Computed values

HfRuSi(100) surface in No. 62, 12.7 Å thin film | BLYP | work function: 4.1 eV
Ag9Cu(110) surface in No. 47, 4.6 Å thin film | r²SCAN+D3(BJ)-ATM | work function: 4.6 eV
SrCa2Al, slab cut parallel to the (110) plane, thickness t ≈ 8 Å (ordered-cell indices) | rMS-RPBEl | work function: 2.7 eV
LaGaAl3 in I4mm, (100) surface, 10.6 Å film | r²SCAN+rVV10+SOC | work function: 3.8 eV
Ti2IrO5(100) surface in No. 12, 9.6 Å thin film | DFT-PBEsol | work function: 5.7 eV
SrOs2O6(10-11) surface in No. 162, 10.2 Å thin film | DFT-r2SCAN | work function: 4.5 eV
La2Pd6B(0001) surface in No. 166, 5.1 Å thin film | DFT-PBEsol | work function: 3.7 eV
Hf3MnIr2(110) surface in No. 123, 9.2 Å thin film | HSE03 | work function: 4.1 eV
Nb2Pt2Se3STe4, isolated sheet | DFT-PBEsol (remark: doubtful) | work function: 4.4 eV
Ti3In(111) surface in No. 221, 11.9 Å thin film | vdW-DF3-opt2 | work function: 4.5 eV
NiSbS(001) surface in No. 198, 8.8 Å thin film | DFT-r2SCAN | work function: 4.7 eV
monoclinic VTe2 in C2/m, sheet, 1 layer | HSE06+D3(BJ) (remark: doubtful) | work function: 5.5 eV; vs experimental value: VTe2 (P-3m1): work function = 4.7 eV (film, 1 layer, (001) face, 300 K, synchrotron photoemission)
La2IrPd(110) surface in No. 123, 7.6 Å thin film | DFT-PBEsol | work function: 3.0 eV
IrPdCuGa(110) surface in No. 216, 6.3 Å thin film | optB88-vdW | work function: 5.3 eV
Au4ZnGe in Fddd, (010) surface, 4.5 Å film | DFT-HSE06 | work function: 4.8 eV
NiCuIn4 in P4/mmm, (101) surface, 14.3 Å film | DFT-r2SCAN | work function: 4.2 eV
TiTe4, slab cut parallel to the (110) plane, slab thickness of about 14 Å | vdW-DF2 | work function: 4.6 eV
PdNi2Zn3(110) surface in No. 123, 7.8 Å thin film | DFT-PBEsol | work function: 4.6 eV
CaZnGe(10-10) surface in No. 189, 6.0 Å thin film | HISS | work function: 3.1 eV
CoPdSi4(11-20) surface in No. 166, 7.7 Å thin film | GAM | work function: 4.8 eV
TaW4Mo4 in I4/mmm, (100) surface, 14.2 Å film | DFT-PBEsol | work function: 4.1 eV
MoIr, slab cut parallel to the (110) plane, ≈10-Å-thick layer, film plane {100} in the underlying cubic frame, outermost Ir exchanged for Cu | HSEsol | work function: 4.0 eV
Pd3CuIn2(110) surface in No. 123, 9.2 Å thin film | DFT-HSE06 | work function: 4.6 eV
FePt2Au(11-20) surface in No. 166, 6.9 Å thin film | DFT-r2SCAN | work function: 4.8 eV